{"compound": "α-PbO", "space_group": "P4/nmm", "system": "sheet, 3 layers", "method": "HSE06@PBE", "calculated minimum direct energy gap [eV]": 3.019, "observed": "bulk PbO (P4/nmm): smallest direct gap = 2.84 eV (300 K, optical absorption)"}
{"compound": "Al2NP", "space_group": "R-3m", "system": "Se substituting for P, 1 in 7", "method": "r²SCAN", "density of states within about 0.4 eV of the Fermi energy [states/eV per atom]": 0.162}